Calculated properties

DFT (PBEsol) predicts that RhNiAl₂ in P4/mmm has a Debye temperature from elastic constants of 496.3 K. When unstrained AlAs (F-43m) is measured, the volume is 22.67 Å³/atom (diffraction). PBE+D3(BJ) predicts that zinc-blende AlAs (-0.75% (001) biaxial strain) has a cell volume per atom of 23 Å³ per atom. Measurements on MgGeN2 (Pna21) find a band gap of 4.28 eV (film, optical transmittance). DFT (PBE) gives MgGeN₂ in R3̄m (-0.8% [0001] uniaxial strain) a calculated smallest valence-to-conduction band gap at the same k-point of 2.660 eV. DFT (PBEsol) predicts that NbWMo₂ in Fm3̄m has a formation enthalpy of -0.1 eV/atom. DFT (PBE) gives hexagonal diamond Si (uniaxial ε_[112̄0] = +1.5%, ε_⊥ = 0) a strain energy of 2.520 meV/atom and a uniaxial normal stress (compression negative) of 2.613 GPa. DFT (PBE) predicts that ScInAlN₃ in P3m1 has a formation enthalpy of -0.9 eV/atom. MACE-MPA-0 (machine-learned potential) gives ζ′-Au₅Sn (+0.8% [0001] uniaxial strain) a strain energy of 0.108 meV/atom and a uniaxial normal stress (compression negative) of 0.222 GPa. r2SCAN meta-GGA gives RhCuAl in F4̄3m an elastic stiffness constant C44 of 4.05 GPa, a polarization-averaged intraband plasma energy of 5.510 eV, a directionally averaged resistivity–mean free path product of 10.98 10⁻¹⁶ Ω m², a polycrystalline Poisson's ratio ν (Hill average) of 0.483, a polycrystalline longitudinal sound velocity of 4.678 km/s and a transverse sound velocity v_t of the polycrystalline aggregate of 0.856 km/s. r2SCAN meta-GGA predicts that ScAgSn in F4̄3m has a formation enthalpy of -0.5 eV/atom. DFT (PBEsol) predicts that TiWCo6 in P-6m2 has a crystal density of 10.99 g/cm³, an avg. NN distance r_NN of 2.439 Å, a cell length a of 5.024 Å, a lattice parameter c of 4.047 Å and an average distance from the Ti site to its 12 nearest neighbors of 2.519 Å. Experiment gives Li3Ga2 (R-3m) a volume of 15.30 Å³/atom (diffraction). PET-OMat-S (machine-learned potential) gives Li₃Ga₂ in R3̄m a cell volume per atom of 15 Å³ per atom. Experimentally, BP (zincblende, F-43m) at ambient pressure has an electron mass of 0.67 m_e (300 K). DFT-LDA gives zinc-blende BP in F-43m (at 4 GPa) an electron band mass of 0.31 mₑ. As measured, unstrained GaAs (F-43m) has a band gap of 1.42 eV (300 K, bulk). HSE06@PBE predicts that zinc-blende GaAs in F4̄3m (-3% (001) biaxial strain) has a calculated smallest valence-to-conduction band gap at the same k-point of 1.398 eV. As measured, Cu (Fm-3m) has a longitudinal speed of sound of 4.76 km/s (polycrystal, 295 K), a transverse speed of sound of 2270 m/s (298 K, rolled) and a Debye temperature of 315 K (3-layer polytype, calorimetric, Debye curve matched to heat capacity at half of 3R). GFN1-xTB (tight binding) predicts that Cu in Fm3̄m has a polycrystalline longitudinal sound velocity of 3.565 km/s, a transverse sound velocity v_t of the polycrystalline aggregate of 1.539 km/s and a Debye temperature from elastic constants of 215.0 K. DFT (PBEsol) gives Pt₂Ga₃ in P3̄m1 (+1.5% (0001) biaxial strain) an ε_⊥ (normal to the (0001) plane) of -1.454 %. DFT-LDA predicts that MnP-type NiSi in Pnma has a DOS within ~0.2 eV of E_F of 0.247 states/eV per atom.